DFT-PBEsol gives tetragonal BaWO4 (remark: without LO-TO splitting) a highest optical phonon frequency at Γ of 919 cm⁻¹. As measured, it has a highest zone-centre phonon of 926 cm⁻¹ (scheelite, single crystal, 300 K, Raman scattering).
optB88-vdW gives rocksalt VO (Fm-3m) a ΔHf of -1.96 eV/atom. Experimentally, it has a formation enthalpy of -418 kJ/mol (298 K).